Computed values

ScHfAuZn (space group P4mm) by AM05 -> cell volume per atom 18.2 Å^3/atom
Al₂GaSb₃ (space group C222) by DFT-LDA -> cell volume per atom 28.2 Å^3/atom
ZrNbGe2Sb2 (space group P4mm) by optB86b-vdW -> cell volume per atom 20.2 Å^3/atom
Li₂KCsSe₂ (space group P4mm) by r2SCAN meta-GGA -> cell volume per atom 27.5 Å^3/atom
VInO₄-V, at a pressure of 3 GPa by optPBE-vdW -> cell volume per atom 11.2 Å^3/atom; vs expt.: VInO4 (Cmcm) at ambient pressure: volume 13.53 Å³/atom (diffraction)
BaMgAu2Zn (space group I-4m2) by r2SCAN-L -> cell volume per atom 24.3 Å^3/atom
Al₇Ag (space group P2/m) by r2SCAN meta-GGA -> cell volume per atom 16.1 Å^3/atom
CaPd2PGe (space group I4mm) by r2SCAN-L -> cell volume per atom 17.9 Å^3/atom
Y2SnS (space group R-3m) by WC -> cell volume per atom 24.0 Å^3/atom
NbWTa₄ (space group P4/mmm) by DFT (PBEsol) -> cell volume per atom 17.2 Å^3/atom
TiSeTe (space group P3̄m1) by r2SCAN+D3(BJ) -> cell volume per atom 24.2 Å^3/atom
Ga3AlP3N (space group Pmm2) by r2SCAN+SOC -> cell volume per atom 17.5 Å^3/atom
Cd2SeTe (space group R3m), -2% uniaxial strain along [0001] by DFT (PBEsol) -> cell volume per atom 31.0 Å^3/atom
Ge₂Sn₄Se₅Te (space group P3m1) by N12 -> cell volume per atom 26.5 Å^3/atom
Zn₂HgCd₃Te₃Se₃ (space group Cm) by r2SCAN+SOC -> cell volume per atom 29.7 Å^3/atom
H2HgF4 (space group C2/m), at 1.5 GPa by rVV10 -> cell volume per atom 11.3 Å^3/atom
Ge₅S₂Se₂Te (space group R3m) by PET-OMat-S (machine-learned potential) -> cell volume per atom 23.7 Å^3/atom
BiY₂O₂ (space group I4/mmm), under uniaxial strain of +4.5% in the [100] direction by r2SCAN+SOC -> cell volume per atom 20.4 Å^3/atom
SrHfAu2Ga2 (space group P-6m2) by PET-OMat-S (machine-learned potential) -> cell volume per atom 21.8 Å^3/atom
SnCu₃ (space group P6₃/mmc), biaxially strained by +2% in the (0001) plane by r2SCAN+SOC -> cell volume per atom 14.4 Å^3/atom; vs expt.: unstrained SnCu3 (Cmcm): volume 14.29 Å³/atom (293 K, diffraction)
Zr₂As (space group I4/mmm), at a pressure of 16 GPa by r2SCAN meta-GGA -> cell volume per atom 17.8 Å^3/atom
SnS₂ (space group Fd3̄m) by LAK -> cell volume per atom 24.1 Å^3/atom
Cd₃SbClI₂ (space group Pm) by MACE-MPA-0 (machine-learned potential) -> cell volume per atom 40.5 Å^3/atom
AlYO₃ (space group Imma), under uniaxial strain of -2% in the [100] direction by DFT (PBEsol) -> cell volume per atom 10.0 Å^3/atom; vs expt.: unstrained AlYO3 (P63/mmc): volume 12.34 Å³/atom (diffraction)